Calculated properties

zinc metastannate (ZnSnO$_{3}$) in #155 (at 5 GPa) was studied in PBEsol, where its low-frequency dielectric constant equals 13.6.
Experimentally, SnO2 (P42/mnm) has an electronic permittivity of 4.1 (approximate value). Experimentally, SnO2 (tetragonal, P42/mnm) has a refractive index of 1.997 (293 K). Within PBEsol, scrutinyite-type stannic oxide (remark: doubtful) is found to have a mean clamped-ion dielectric constant of 4.802 and a directionally averaged long-wavelength refractive index of 2.191.
GeSiO4 in F-43m was studied in PBE, where its average volume per atom equals 19.3 Å³/atom.
When unstrained TiO2 (P42/mnm) is measured, the volume is 10.38 Å³/atom (diffraction). titania (TiO$_{2}$) in #62 (-3% biaxial strain in the (001) plane) was studied in Buckingham (force field) (remark: doubtful: it relaxed to a cell whose proportions differ from the given one's by over 8%), where its average volume per atom equals 16.6 Å³/atom.
Cu$_{2}$ZnPbS$_{4}$ in #82 was studied in PBE, where its formation energy from the elements equals -0.37 eV per atom.
Within PET-OMat-S (machine-learned potential), Ni$_{3}$GeSi$_{2}$ in #11 (-1% biaxial strain in the (001) plane) is found to have an energy relative to the unstrained structure of 1.887 meV atom⁻¹ and a mean biaxial stress (tension positive) of -2.489 GPa.
Within r2SCAN, BAlNP in #160 is found to have a calculated band gap E$_{g}$ of 1.09 eV.
As measured, GdRuGe (Pnma) has a = 7.093, b = 4.429, c = 7.233 Å (X-ray diffraction, on the paper's own axes). Within PBE+U, GdRuGe in Pnma is found to have a unit-cell edge length a of 7.145 Å, a b-axis length of 4.475 Å and a lattice parameter c of 7.258 Å.
Within r2SCAN+SOC, ScIn$_{2}$BN$_{4}$ in #156 is found to have a formation energy from the elements of -0.39 eV per atom.
Within MACE-MPA-0 (machine-learned potential), W$_{2}$RuAl$_{5}$ in #123 is found to have a second-order elastic constant C$_{11}$ of 206.4 GPa, a second-order elastic constant C$_{12}$ of 209.8 GPa, a second-order elastic constant C$_{13}$ of 122.3 GPa, a second-order elastic constant C$_{33}$ of 273.6 GPa and a second-order elastic constant C$_{44}$ of 79.18 GPa.
LaLuGa2O6 in P4/mmm was studied in PBE, where its electron effective mass equals 0.58 mₑ.
Within PET-MAD-S 1.6 (machine-learned potential), SnSi$_{2}$ in #44 (on the lattice of GeSi2) is found to have a wavenumber of the lowest-lying optical phonon at the Brillouin zone centre (negative if imaginary) of 49.93 cm-1.
Within PBE, MgLa2O4 in I4/mmm (+1.6% uniaxial strain along [110]) is found to have an avg. transverse strain ε$_{T}$ of -0.388 %.
ordered Si$_{0.5}$Ge$_{0.5}$ in #119 was studied in PW91, where its density of states within about 0.2 eV of the Fermi energy equals 0.379 states/eV per atom and its mean magnitude of the group velocity on the Fermi surface equals 13.17 10⁵ m/s.
Within PET-OMat-S (machine-learned potential), Ga$_{3}$PAsSb in #8 is found to have a K$_{0}$ of 56 GPa.
Within PBE, TiNbTa$_{2}$Si$_{8}$ in #21 (-1.2% biaxial strain in the (010) plane) is found to have a density of states within about 0.4 eV of the Fermi energy of 0.307 states/eV per atom, an energy relative to the unstrained structure of 6.124 meV atom⁻¹ and a mean biaxial stress (tension positive) of -5.757 GPa.
ordered In$_{0.5}$Ga$_{0.5}$Se in #160 was studied in PET-MAD-S 1.6+D3(BJ) (machine-learned potential), where its wavenumber of the lowest-lying optical phonon at the Brillouin zone centre (negative if imaginary) equals 45.70 cm-1.
rhombohedral perovskite potassium niobium oxide (+2% uniaxial strain along [11-20]) was studied in PBEsol, where its energy relative to the unstrained structure equals 1.942 meV atom⁻¹ and its stress along the uniaxial loading direction (positive for tension) equals 2.976 GPa.
Measurements on Bi2STe2 (R-3m) find a band gap of 0.22 eV (polycrystal, from the Seebeck coefficient against temperature). Bi$_{2}$STe$_{2}$ in #160 was studied in PBE+D3(BJ), where its calculated band gap E$_{g}$ equals 0.58 eV.
ZnSiN2 in P-6m2 was studied in LAK, where its density of states within about 0.2 eV of the Fermi energy equals 0.266 states/eV per atom and its mean magnitude of the group velocity on the Fermi surface equals 5.052 10⁵ m/s.
In the lab, Rb4Au6S5 (P-62c) shows a volume of 28.63 Å³/atom (diffraction). Within PW91, Rb$_{4}$Au$_{6}$S$_{5}$ in #157 is found to have an average volume per atom of 32.0 Å³/atom.
Experiment gives C (Fd-3m) a smallest direct gap of 7.12 eV (diamond, natural diamond, onset of direct absorption, optical absorption). Within HSE06, diamond (carbon) is found to have a calculated direct band gap of 7.023 eV.
Sc$_{5}$Ga$_{2}$N$_{7}$ in #166 was studied in PBE, where its formation energy from the elements equals -1.35 eV per atom.
V2WMoS8 in Pmm2 was studied in r2SCAN+rVV10, where its calculated band gap E$_{g}$ equals 0.00 eV.
In experiments on unstrained Cu2O (Pn-3m), the band gap is 2.1 eV (direct). dicopper oxide (Cu$_{2}$O) in #224 (+1% uniaxial strain along [111]) was studied in PBE0, where its calculated direct band gap equals 2.617 eV.
Within PBEsol, a 2D form of BaBi$_{2}$Te$_{4}$ is found to have an electron effective mass of 0.11 mₑ.
Measurements on unstrained WSe2 (P63/mmc) find a volume of 20.26 Å³/atom (diffraction). Within PBE+D3(BJ), 2H-WSe2 in P63/mmc (-2.4% uniaxial strain along [0001]) is found to have an average volume per atom of 19.5 Å³/atom.
Within PBEsol, MoAs in I41md is found to have a density of states within about 0.2 eV of the Fermi energy of 0.705 states/eV per atom, a mean magnitude of the group velocity on the Fermi surface of 3.414 10⁵ m/s, a G$_{VRH}$ of 90.48 GPa, a Hill Young's modulus E$_{H}$ of 236.6 GPa, a second-order elastic constant C$_{11}$ of 323.2 GPa and a second-order elastic constant C$_{12}$ of 172.9 GPa.
Within WC, MnFe$_{2}$Ni$_{9}$ in #164 (+1.5% biaxial strain in the (0001) plane, other dimensions held) is found to have a density of states within about 0.4 eV of the Fermi energy of 0.838 states/eV per atom, a spin polarization around the Fermi energy of -35.96 % and a largest local magnetic moment (spin contribution) of 3.163 Bohr magnetons.
In experiments on unstrained HfN (Fm-3m), the volume is 11.53 Å³/atom (diffraction). Within PBEsol, HfN in P63/mmc (+3% biaxial strain in the (0001) plane) is found to have an average volume per atom of 12.0 Å³/atom.
Within PBE, ordered W$_{0.5}$Mo$_{0.5}$Se$_{2}$ in #59 (-0.5% biaxial strain in the (010) plane) (remark: doubtful: the k-points may have missed a band edge, or a crossing of bands) is found to have an electron effective mass of 0.72 mₑ.
ordered In$_{0.5}$Ga$_{0.5}$AlS$_{3}$ in #164 was studied in PBEsol, where its directionally averaged hole effective mass (harmonic mean) equals 0.307 mₑ.